DFT results

compound; space group; system; theory; remark; result; expt.
CaPt2GaSi; P4/nmm; -; MACE-MPA-0 (machine-learned potential); without LO-TO splitting; ω_max(Γ) 351 cm⁻¹; -
Zn2OS; No. 122; -; PET-MAD-S 1.6 (machine-learned potential); without LO-TO splitting; ω_max(Γ) 479 cm⁻¹; -
ScPdGa; No. 189; -; BEEF-vdW; -; formation energy from the elements -0.81 eV atom⁻¹; -
Pb2MgZn3S6; No. 6; keeping the Cd2MgZn3S6 lattice; r2SCAN; -; "average nearest-neighbor distance ⟨dNN⟩ 2.478 Å; average nearest-neighbor distance at the 4-coordinate Pb site 2.894 Å"; -
LaLuO3; No. 167; -; r2SCAN; -; "density ρ 8.113 g/cm³; average nearest-neighbor distance ⟨dNN⟩ 2.226 Å; a-axis length 5.971 Å; lattice parameter c 14.39 Å; average nearest-neighbor distance at the 3-coordinate La site 2.323 Å"; -
RuPt2Ni2Ga5; No. 99; -; WC; -; density of states within about 0.2 eV of the Fermi energy 0.421 states/eV per atom; -
Hf2Pt2Co2ZnGa; No. 115; under uniaxial strain of +1.5% in the [110] direction; TM; -; "density of states within about 0.2 eV of the Fermi energy 0.282 states/eV per atom; spin polarisation in the vicinity of the Fermi level 73.40 %; largest atomic spin magnetic moment 1.369 μB"; -
Sc4PSeS2; P2/m; -; LDA; -; density of states within about 0.2 eV of the Fermi energy 0.450 states/eV per atom; -
AgZnSeH; No. 166; -; PET-OMAD-S (machine-learned potential); -; average volume per atom 16.0 Å³/atom; -
LiO; No. 64; -; HSE06; -; "a-axis length 5.260 Å; unit cell dimension b 5.143 Å; lattice parameter c 5.138 Å; density ρ 2.192 g/cm³; average nearest-neighbor distance ⟨dNN⟩ 1.721 Å"; LiO (P63/mmc): density = 2.31 g/cm³
In2Ga2PSb3; No. 156; (0001) biaxial strain, ε = -0.8%; optPBE-vdW; -; average volume per atom 30.9 Å³/atom; -
ZrMo2O8; No. 164; under uniaxial strain of -1% in the [11-20] direction; rev-vdW-DF2; -; average volume per atom 16.2 Å³/atom; unstrained ZrMo2O8 (C2/c): volume = 13.00 Å³/atom (diffraction)